When Ta₂W₃N₅ (space group No. 8) is calculated with MACE-MPA-0 (machine-learned potential) (remark: without LO-TO splitting), the highest-frequency Γ mode without LO–TO splitting is 495 cm⁻¹. We ran PBEsol+D3(BJ) on Rb₃Au₃Sb₂ (space group No. 166) (-2.25% [0001] uniaxial strain) (remark: doubtful) and found that its hole eff. mass (directional harmonic avg.) is 0.343 mₑ. We ran PET-OMat-S (machine-learned potential) on Al₆PAs₃Sb₂ (space group No. 156) (remark: without LO-TO splitting) and found that its highest-frequency Γ mode without LO–TO splitting is 411 cm⁻¹. In the lab, PbSnS3 (Pnma) shows a density of 5.96 g/cm³ (orthorhombic) and a = 8.738, b = 3.792, c = 14.052 Å (diffraction, on the paper's own axes). We ran GGA-PBE on PbSnS₃ (space group No. 62) and found that its density ρ is 5.570 g/cm³, its average nearest-neighbor distance is 2.600 Å, its lattice parameter along the a axis is 9.087 Å, its cell length b is 3.866 Å, its length of lattice vector c is 14.33 Å and its average Sn-site bond length (6 nearest neighbors) is 2.606 Å. We ran GGA-PBE on a sheet of InGaSe2 and found that its average in-plane Young's modulus Y2D is 54.64 N/m. We ran PBE+U on Mn₂SbVO₆ (space group No. 2) and found that its total magnetic moment per atom is 0.00 μ_B/atom. When AgFeGa4Se8 (space group C2) is calculated with PET-OMat-S (machine-learned potential), the formation enthalpy is -0.44 eV atom⁻¹. Measurements on unstrained SrHfO3 (orthorhombic perovskite, Pnma) find a shear modulus of 87.9 GPa (ceramic, 298 K, 91% dense, ultrasonic pulse-echo). Measurements on unstrained SrHfO3 (perovskite, Pnma) find a Young's modulus of 194 GPa. We ran GGA-PBEsol on strontium hafnate (space group No. 221) (in the unit cell of SrRuO₃) and found that its Hill-averaged shear modulus GH is 142.9 GPa, its Young's modulus (Voigt–Reuss–Hill average) is 371.6 GPa, its c11 is 657.1 GPa, its c12 is 137.1 GPa and its c44 is 93.45 GPa.